DFT results

- pyrite-type NiS2 [Pa-3], on the r2SCAN structure: G0W0 from HSE06 theoretical smallest direct gap 2.42 eV
- rock-salt CaS: r2SCAN+D3 theoretical smallest direct gap 3.60 eV [measured: smallest direct gap = 5.34 eV (NaCl structure, 2 K, at X)]
- Ba2In2Se5 [Pbca, No. 61]: r2SCAN+rVV10 theoretical smallest direct gap 1.91 eV
- Ag2WO4 [Pnn2], on the r2SCAN structure: HSE06 theoretical smallest direct gap 2.92 eV [measured: optical gap = 3.22 eV (at an unstated temperature, on a commercial sample)]
- Ba2V2Te2O11 [P2_1/m, No. 11], using the r²SCAN-relaxed structure: B3LYP theoretical smallest direct gap 4.95 eV
- Sr2SnS3F2 [Pnma], on the r2SCAN structure: B3LYP theoretical smallest direct gap 3.52 eV
- rock-salt SrO [Fm-3m]: revPBE theoretical smallest direct gap 3.53 eV [measured: smallest direct gap = 5.79 eV (NaCl type, single crystal, 2 K, direct gap at X point)]
- Bi2MnTe4 [R-3m, No. 166]: HSE06 theoretical smallest direct gap 1.42 eV [measured: band gap = 0.17 eV (single crystal, 30 K, infrared interband onset)]
- skutterudite IrSb3, using the r²SCAN-relaxed structure: HISS theoretical smallest direct gap 0.98 eV
- xenotime YPO4 [I4_1/amd, No. 141], using the r²SCAN-relaxed structure: an optimally tuned hybrid with spin-orbit coupling theoretical smallest direct gap 9.64 eV [measured: band gap = 8.1 eV]
- zinc-blende CdTe [F-43m]: HSE06+D3 theoretical smallest direct gap 1.69 eV [measured: band gap = 1.45 eV (cubic)]
- VCl3 [R-3]: r2SCAN+U+rVV10 theoretical smallest direct gap 1.47 eV [measured: VCl3 (R-3): band gap = 2.08 eV (film, 1 layer, 4.3 K, scanning tunnelling spectroscopy)]